First-principles data

At the r2SCAN+rVV10 level, MnBr₂ (manganese(II) bromide) [P2/m] (remark: the magnetic order is undecided) shows a largest atomic moment of 4.48 μB, a magnetisation of 0.25 T and a lead of parallel spins over the best other order of -29 meV per magnetic atom. Measurements on MnBr2 (CdI2 type, P-3m1) find an ordered moment of 5 μB (for Mn).
At the HSE06 level, Ga₆H₃P₇ [P1] shows a calculated band gap of 1.50 eV.
At the r2SCAN+rVV10 level, CoO(OH) (cobalt oxyhydroxide) [P3m1] shows a magnetic moment of 0.00 μB per atom.
According to r2SCAN, Ba2BiPaO6 [R-3] has a volume of 17.5 Å³ per atom.
According to r2SCAN+rVV10, Mn12F23 [Imm2] has a volume of 13.0 Å³ per atom.
According to PBE, Mo2SiS [Imm2] (no spin) has a shear modulus of 116 GPa and a Young's modulus of 291 GPa.
At the r2SCAN+rVV10 level, Au₂BrCs₃ [Cmcm] shows a density of 5.95 g/cm³, an energy above competing phases of 41 meV/atom and a cohesive energy of 2.76 eV/atom.
According to HSEsol, Br₆Na₂Te [P-31m] has a calculated least direct gap of 3.01 eV, a density of 3.92 g/cm³ and an energy above competing phases of 64 meV/atom.
At the PBE level, Li₂CrO₄ (lithium chromate) [Pmn2₁] shows a volume of 13.2 Å³ per atom. In the lab, Li2CrO4 (R-3) shows a volume of 12.68 Å³/atom (diffraction).
According to HSE06, LiZnAsO3 [P-1] has a calculated least direct gap of 4.82 eV.
According to r2SCAN, Cs₆I₅ [C2/m] has a calculated band gap of 0.18 eV.
According to r2SCAN+D3, RbOH·H₂O [Cmc2₁] has a volume of 11.2 Å³ per atom.